Crystal  Symmetry  Case  Theory  Remark  Result  expt.
Pb3S2Se  P3m1  -  DFT (PBE)  -  density 5.786 g/cm³; mean distance to the nearest neighbour 2.815 Å; lattice constant a 4.241 Å; lattice constant c 14.09 Å; mean distance from the Pb site to its 4 nearest neighbours 2.939 Å  -
cubic Sr4Bi3  I-43d  -  LAK  -  volume 39.3 Å³ per atom  volume 36.81 Å³/atom (diffraction)
cubic perovskite lead zirconate  -  started as Pmmm  MACE-MPA-0 (machine-learned potential)  -  volume 14.9 Å³ per atom  PbZrO3 (Pbam): volume 14.27 Å³/atom (100 K, diffraction)
trigonal CdHgBe2S4  P3m1  -  PBE+D3  -  mean electron effective mass 0.19 electron masses  -
orthorhombic ZrTiSi2  Pmmn  at 8 GPa  DFT-LDA  -  density of states within about 0.2 eV of the Fermi level 0.380 states/eV per atom  -
monoclinic GeSi2N4  P2_1/m  -1.2% biaxial strain in the (001) plane  DFT (PBEsol)  -  computed smallest direct gap 3.725 eV  -
manganese(II) iodide  -  freestanding sheet  HSE06 hybrid DFT  -  computed band gap 3.34 eV  -
TiSiO4  P2  -  DFT (PBEsol)  -  computed band gap 3.99 eV  -
cubic perovskite YAlO3  Pm-3m  -  r2SCAN meta-GGA  -  elastic constant C44 164.6 GPa; Poisson's ratio (Hill average) 0.217; longitudinal speed of sound in a polycrystal 8.855 km/s; transverse speed of sound in a polycrystal 5.321 km/s; elastic Debye temperature 813.9 K  YAlO3 (Pnma): longitudinal speed of sound 8.127 km/s (isotropic value from measured K); YAlO3 (perovskite structure, Pnma): transverse speed of sound 4.57 km/s (polycrystal)
CuAu-ordered Ga2AsSb  P-4m2  -2.4% biaxial strain in the (001) plane  r2SCAN meta-GGA  without LO-TO splitting  highest zone-center phonon frequency 254 cm⁻¹  -
ScBN2  P3m1  -  PW91  -  hole mass (harmonic mean over directions) 0.998 m_e  -
tetragonal CoTl3  P4_2/mnm  -  DFT (PBE)  -  net magnetic moment 0.24 μB per atom  -
KNbO2S  P4mm  +4.5% biaxial strain in the (001) plane, other dimensions held  GW (G0W0 from PBE)  -  computed band gap 2.67 eV  -
orthorhombic indium monosulfide  -  started as P21/c  DFT (PBEsol)  -  computed band gap 0.79 eV  band gap 2.11 eV (orthorhombic, single crystal, 10 K, optical absorption)
tetragonal ZrHfO4  P-4m2  +2% biaxial strain in the (001) plane  DFT (PBE)  -  lowest optical phonon at the zone centre (negative if imaginary) -51.94 cm⁻¹  -
rhombohedral ScGaAl2O6  R3  +1.2% biaxial strain in the (10-10) plane  DFT-LDA  doubtful  hole mass (harmonic mean over directions) 1.814 m_e  -
tetragonal Hf2MoSi6  I4/mmm  -  DFT-LDA  -  formation energy -0.48 eV per atom  -
orthorhombic scandium niobate  Cmmm  -  CHGNet 0.3.0+D3(BJ) (machine-learned potential)  -  volume 12.0 Å³ per atom  -
tetragonal BaCaHfZrO6  I-4  -0.5% biaxial strain in the (100) plane  r2SCAN meta-GGA  -  energy relative to the unstrained cell 0.798 meV/atom; mean in-plane stress, positive in tension -1.764 GPa  -
tetragonal PbZnH4  P4/mmm  -  DFT (PBE)  -  formation energy 0.53 eV per atom  -
orthorhombic InGaAlP3  Imm2  -  DFT (PBEsol)  -  formation energy -0.37 eV per atom  -
cubic perovskite CaSnO3  Pm-3m  -  r2SCAN meta-GGA  -  mean electron effective mass 0.25 electron masses  -
gallium telluride  -  freestanding sheet  DFT (PBEsol)  -  computed smallest direct gap 1.471 eV  -
monoclinic ZrHf3Si4  Pm  -  PET-MAD-S 1.6 (machine-learned potential)  -  volume 17.1 Å³ per atom  -